{"formula": "wurtzite-derived beryllium silicon nitride", "case": "on the r2SCAN structure", "xc": "AFQMC, under hydrostatic pressure", "remark": "in a supercell of 16 atoms, carried to the infinite crystal by the RPA", "bulk modulus [GPa]": 233}
{"formula": "cerium hexaboride", "sg": "#221", "xc": "DFT-PBE", "bulk modulus [GPa]": 169, "experiment": "bulk modulus 168 GPa (200 K, from elastic constants)"}
{"formula": "iron phosphorus trisulfide", "sg": "#12", "xc": "LAK", "computed bandgap energy [eV]": 0.98}
{"formula": "Ti2InC", "sg": "P63/mmc", "xc": "r2SCAN, Reuss's bound at 300 K", "bulk modulus [GPa]": 132, "experiment": "bulk modulus 148 GPa (211 MAX phase, hexagonal, powder, 300 K, high-pressure synchrotron XRD in DAC)"}
{"formula": "Sn2Na3ClF6", "sg": "#167", "xc": "r2SCAN0", "unit cell dimension a [Å]": 5.696, "cell length c [Å]": 42.955, "experiment": "a = 5.741, c = 43.503 Å (296 K, X-ray diffraction)"}
{"formula": "CsCl-type CdTm", "xc": "rVV10", "longitudinal elastic wave velocity [km s⁻¹]": 3.27, "transverse sound velocity [km s⁻¹]": 1.72, "θD [K]": 189}
{"formula": "InBa3S4Cl", "sg": "#140", "case": "on the r2SCAN+rVV10 structure", "xc": "G0W0 from r2SCAN", "computed bandgap energy [eV]": 4.52}
{"formula": "rock-salt AgBr", "sg": "Fm-3m", "xc": "revPBE+D3", "computed bandgap energy [eV]": 0.79, "experiment": "band gap 2.69 eV"}